Calculated properties

Compound & Symmetry & Theory & Volume [Å³/atom] & observed \\
\hline
Cu2NiTeO6 & Ibca & r²SCAN+U & 10.9 & - \\
BaGa2As2 (barium gallium arsenide) & P2_1/c & r²SCAN+rVV10 & 25.5 & volume 25.62 Å³/atom (200 K, diffraction) \\
PtSnS (platinum tin sulfide) & P2_13 & r2SCAN meta-GGA & 19.5 & - \\
CuAlSiSe4 & I-4 & r²SCAN+rVV10 & 22.8 & - \\
Ba2Zr2Si3O12 & P213 & r2SCAN meta-GGA & 14.5 & - \\
LiCr3O8 (lithium chromium oxide) & Pnnm & r²SCAN+U & 11.6 & - \\
Dy3Co2In2 intermetallic & Cmmm & r2SCAN meta-GGA & 22.4 & - \\
Na2O2 (sodium oxide) & Immm & HSE06 hybrid DFT & 13.1 & Na2O2 (P-62m): volume 12.40 Å³/atom (diffraction) \\
HgPd23Sb12Te12 & R3 & r2SCAN meta-GGA & 21.5 & - \\
Sc3In2Te6 & C2/m & r2SCAN meta-GGA & 31.5 & - \\
CdClHgSb & Pmma & r²SCAN+rVV10 & 33.1 & - \\
Ca3Pd2Sn2 intermetallic & Pbcm & r2SCAN meta-GGA & 24.9 & - \\
Y7HgS5 (yttrium mercury sulfide) & Cmcm & r²SCAN+rVV10 & 22.8 & - \\
In5Sn6 intermetallic & C2/m & r²SCAN+rVV10 & 27.3 & - \\
pyrophanite (MnO3Ti) & R-3 & r²SCANh & 10.8 & volume 10.89 Å³/atom (diffraction) \\
AlZr31N32 & Pm-3m & r2SCAN meta-GGA & 12.0 & - \\